Simulation summary

ScAuGe [P63mc]; DFT (PBEsol) (remark: doubtful); density of states within about 0.2 eV of the Fermi level 0.184 states/eV per atom
BaHg [Pm-3m]; rSCAN; density of states within about 0.2 eV of the Fermi level 0.714 states/eV per atom; mean Fermi velocity 6.619 10⁵ m/s
rutile ruthenium dioxide, uniaxial strain ε = +1.5% along [110]; DFT (PBE); density of states within about 0.2 eV of the Fermi level 0.584 states/eV per atom; energy relative to the unstrained cell 3.082 meV/atom; uniaxial stress, positive in tension 5.925 GPa
ZrVN [P4/nmm], cell parameters taken from TaVN; DFT (PBE); density of states within about 0.2 eV of the Fermi level 0.446 states/eV per atom
AlB2-type magnesium diboride [P6/mmm], uniaxial strain ε = +1.6% along [0001]; DFT (LDA); density of states within about 0.2 eV of the Fermi level 0.235 states/eV per atom; mean Fermi velocity 8.308 10⁵ m/s
ZrGa3 [I4/mmm]; DFT (PBEsol); density of states within about 0.2 eV of the Fermi level 0.276 states/eV per atom; mean Fermi velocity 7.348 10⁵ m/s; Drude plasma energy (mean over directions) 5.104 eV; Drude plasma energy (in the basal plane) 5.246 eV; Drude plasma energy (along c) 4.807 eV; resistivity times mean free path, ρλ (mean over directions) 15.19 10⁻¹⁶ Ω m²
Ru2CuAl [I-4m2]; AM05; density of states within about 0.2 eV of the Fermi level 0.964 states/eV per atom; mean Fermi velocity 2.628 10⁵ m/s
ZrGa2Al [Fm-3m]; PBEsol+SOC; density of states within about 0.2 eV of the Fermi level 0.898 states/eV per atom; mean Fermi velocity 4.579 10⁵ m/s
YNi2Si2 [I4/mmm]; vdW-DF-cx; density of states within about 0.2 eV of the Fermi level 0.622 states/eV per atom
β-Sn [I41/amd], -0.8% biaxial strain in the (001) plane; DFT (r2SCAN); density of states within about 0.2 eV of the Fermi level 0.421 states/eV per atom; mean Fermi velocity 13.64 10⁵ m/s; Drude plasma energy (mean over directions) 9.145 eV; Drude plasma energy (in the basal plane) 9.382 eV; Drude plasma energy (along c) 8.651 eV; resistivity times mean free path, ρλ (mean over directions) 8.662 10⁻¹⁶ Ω m²
fluorite-type lutetium dihydride [Fm-3m], (001) plane strained biaxially by +1.5%; DFT (r2SCAN); density of states within about 0.2 eV of the Fermi level 0.184 states/eV per atom; mean Fermi velocity 7.632 10⁵ m/s; Drude plasma energy (mean over directions) 5.220 eV; Drude plasma energy (in the basal plane) 5.239 eV; Drude plasma energy (along c) 5.181 eV; resistivity times mean free path, ρλ (mean over directions) 14.08 10⁻¹⁶ Ω m²
Cu2Al3 [P-3m1], -2% biaxial strain in the (0001) plane; DFT (r2SCAN); density of states within about 0.2 eV of the Fermi level 0.199 states/eV per atom; energy relative to the unstrained cell 11.16 meV/atom; mean in-plane stress, positive in tension -6.324 GPa
C15 LaRh2 [Fd-3m], on the lattice of LaPt2; DFT (PBEsol) (remark: doubtful); density of states within about 0.2 eV of the Fermi level 0.557 states/eV per atom
TaRhW2 [P4/mmm]; DFT (LDA); density of states within about 0.2 eV of the Fermi level 1.004 states/eV per atom; mean Fermi velocity 4.313 10⁵ m/s
Ti2VC3 [I4/mmm]; DFT (PBE); density of states within about 0.2 eV of the Fermi level 0.350 states/eV per atom
tetragonal cesium superoxide, (110) plane strained biaxially by +2%; DFT (PBE); density of states within about 0.2 eV of the Fermi level 2.235 states/eV per atom; mean Fermi velocity 0.853 10⁵ m/s
calcium digermanide [R-3m], cell parameters taken from CaSi2; rev-vdW-DF2; density of states within about 0.2 eV of the Fermi level 0.221 states/eV per atom; mean Fermi velocity 4.567 10⁵ m/s
AuGa2 [Fm-3m], at a pressure of 2.5 GPa; PBE+D3; density of states within about 0.2 eV of the Fermi level 0.296 states/eV per atom; mean Fermi velocity 11.27 10⁵ m/s
LaPb3 [Pm-3m], at a pressure of 2 GPa; DFT (PBE); density of states within about 0.2 eV of the Fermi level 0.676 states/eV per atom
AgAl4 [I4/mmm]; DFT (r2SCAN); density of states within about 0.2 eV of the Fermi level 0.305 states/eV per atom; Drude plasma energy (mean over directions) 9.120 eV; Drude plasma energy (in the basal plane) 9.883 eV; Drude plasma energy (along c) 7.364 eV; resistivity times mean free path, ρλ (mean over directions) 7.699 10⁻¹⁶ Ω m²; resistivity times mean free path, ρλ (in the basal plane) 6.706 10⁻¹⁶ Ω m²
SrCd2Ge2 [I4/mmm]; DFT (r2SCAN); density of states within about 0.2 eV of the Fermi level 0.379 states/eV per atom
molybdenum [Im-3m], at a pressure of 15 GPa; DFT (r2SCAN); density of states within about 0.2 eV of the Fermi level 0.556 states/eV per atom; mean Fermi velocity 8.657 10⁵ m/s; Drude plasma energy (mean over directions) 9.223 eV; resistivity times mean free path, ρλ (mean over directions) 5.805 10⁻¹⁶ Ω m²; vs experiment: Mo (Im-3m): product of resistivity and mean free path = 7.7 10⁻¹⁶ Ω m² (film, 295 K, by Fuchs' model, Fuchs-Sondheimer fit of resistivity against thickness); Mo (Im-3m) at ambient pressure: plasma energy = 7.5 eV
B1 scandium monosulfide, (111) plane strained biaxially by +3%; DFT (PBE); density of states within about 0.2 eV of the Fermi level 0.509 states/eV per atom; mean Fermi velocity 7.273 10⁵ m/s; Drude plasma energy (mean over directions) 6.488 eV; Drude plasma energy (in the basal plane) 6.457 eV; Drude plasma energy (along c) 6.550 eV; resistivity times mean free path, ρλ (mean over directions) 9.009 10⁻¹⁶ Ω m²
B2 AuZn [Pm-3m], +1.6% biaxial strain in the (001) plane, other dimensions held; DFT (PBEsol); density of states within about 0.2 eV of the Fermi level 0.235 states/eV per atom; mean Fermi velocity 14.78 10⁵ m/s; Drude plasma energy (mean over directions) 9.394 eV; Drude plasma energy (in the basal plane) 9.392 eV; Drude plasma energy (along c) 9.397 eV; resistivity times mean free path, ρλ (mean over directions) 8.263 10⁻¹⁶ Ω m²